formula, space group, case, theory, remark, result, measured
titanium molybdenum selenide TiMoSe4, No. 187, -, rev-vdW-DF2, -, volume 21.2 Å³ per atom, -
barium magnesium telluride Ba2MgTe3, No. 174, -, DFT-PBEsol, -, ρ_calc 3.784 g/cm^3; mean nearest-neighbour distance 2.932 Å; length of lattice vector a 8.398 Å; unit-cell parameter c 4.898 Å; average distance from the Mg site to its 3 nearest neighbors 2.706 Å, -
ordered Cd0.5Zn0.5Te, No. 156, -, DFT (LDA), -, calculated VBM–CBM gap 0.75 eV, -
MoWS3O, No. 44, -, TPSS, -, calculated VBM–CBM gap 0.00 eV, -
Sn, No. 139, -, GFN1-xTB (tight binding), -, lowest optical-branch frequency at the BZ center (negative for an imaginary mode) -25.79 cm^-1, -
hafnium titanium niobium nitride HfTi3NbN5, No. 107, -, LAK, -, volume 10.5 Å³ per atom, -
Sc-Pd-Pb compound Sc2Pd2Pb, No. 127, -, DFT-PBEsol, -, K0 103 GPa, -
CaGe6N8, No. 44, -, DFT-r2SCAN, -, directional harmonic mean hole mass ⟨1/mh*⟩⁻¹ 1.513 m_0, -
ordered In0.25Ga0.5Al0.25Se, No. 156, -2% biaxial strain parallel to (0001), PET-MAD-S 1.6+D3(BJ) (machine-learned potential), -, "energy relative to the unstrained structure 7.369 meV/atom; average in-plane normal stress (+ tensile, − compressive) -2.380 GPa", -
ordered Mg0.5Cd0.5In2Se4, No. 216, -, DFT-r2SCAN, -, length of lattice vector a 11.39 Å; ρ_calc 5.516 g/cm^3; mean nearest-neighbour distance 2.664 Å, -
SrGeAs2, No. 156, -, PBE+D3(BJ), -, average DOS within approximately ±0.2 eV of the Fermi level 0.635 states/eV per atom; average Fermi velocity 1.948 10⁵ m/s, -
CdZn3Se4, Pm, -, DFT-PBE, -, calculated VBM–CBM gap 1.06 eV, "CdZn3Se4 (alloy, F-43m): band gap 2.46 eV (film, 15 K, photoluminescence)"
TiPt2CoSi4, Pm, -, WC, -, average DOS within approximately ±0.2 eV of the Fermi level 0.392 states/eV per atom, -
gadolinium thallium indium selenide GdTlIn8Se6, No. 87, -, PBE+U, -, E_f -0.70 eV/atom, -
ordered Cd0.5Mg0.5Te, No. 156, "+1.6% (0001) biaxial strain, out-of-plane dimension fixed", DFT-PBEsol, doubtful, static relative permittivity 9.9, -
Ba2SrHf3O9, P4/mmm, -, DFT-PBE, -, me* 0.48 m_0, -
ordered Hf0.5Zr0.25Ti0.25S2, No. 10, -, SevenNet-0+D3(BJ) (machine-learned potential), -, volume 20.7 Å³ per atom, -
ordered Sn0.125Ge0.875, No. 156, -, DFT-PBEsol, -, lowest optical-branch frequency at the BZ center (negative for an imaginary mode) 39.31 cm^-1, -
La-Co-Cu compound La2Co3Cu3, No. 47, -, PET-OMat-S (machine-learned potential), -, E_f 0.21 eV/atom, -
In2Ga3N5, R3m, -1.2% biaxial strain in the (0001) plane, GFN1-xTB (tight binding), -, volume 14.2 Å³ per atom, -
ordered Ba0.5Sr0.5Zr0.5Ti0.5O3, No. 25, -, DFT-r2SCAN, doubtful, me* 2.08 m_0, -
ordered BaZr0.5Ti0.5O3, No. 25, under uniaxial strain of -0.8% in the [100] direction, DFT-PBEsol, doubtful, directional harmonic mean hole mass ⟨1/mh*⟩⁻¹ 1.216 m_0, -
hafnium sulfide HfS2, -, "two-dimensional crystal, constrained to the PtS2 lattice", DFT-PBE, -, ionization potential 6.25 eV, -
Sr2Ag5Zn5, P6mm, -, DFT-PBE, -, volume 20.7 Å³ per atom, -
SnSi2, P3m1, on the lattice of GeSi2, DFT-PBEsol, -, average DOS within approximately ±0.2 eV of the Fermi level 0.113 states/eV per atom, -
ordered W0.5Mo0.5Se0.25Te1.75, No. 156, +2% biaxial strain parallel to (0001), GLLB-SC, -, calculated Eg (direct) 0.537 eV, -
barium yttrium cobalt oxide BaY2CoO5, No. 71, -, DFT-PBEsol, -, ρ_calc 6.319 g/cm^3; mean nearest-neighbour distance 2.195 Å; length of lattice vector a 3.669 Å; b lattice parameter 5.714 Å; unit-cell parameter c 11.38 Å; average distance from the Co site to its 2 nearest neighbors 1.834 Å, -
1T-NiTe2, P-3m1, -, rev-vdW-DF2, without LO-TO splitting, highest optical phonon frequency at Γ 214 cm^-1, -
strontium titanium lead oxide Sr2TiPbO6, No. 38, -, DFT-HSE06, -, calculated VBM–CBM gap 2.08 eV, -
Cr2FeRuN, P4/mmm, at 3 GPa, DFT-PBEsol, -, average DOS within approximately ±0.2 eV of the Fermi level 1.176 states/eV per atom, -
manganese nickel arsenide Mn6Ni16As7, No. 225, -, DFT-PBE, -, E_f -0.21 eV/atom, -
Na2MoO4, Fd-3m, +1.5% biaxial strain in the (111) plane, PBE0@PBE, -, calculated VBM–CBM gap 6.88 eV, "unstrained Na2MoO4 (Fd-3m): optical gap 4.57 eV (absorption edge from [F(R)hv]^2 plot, UV-Vis diffuse reflectance)"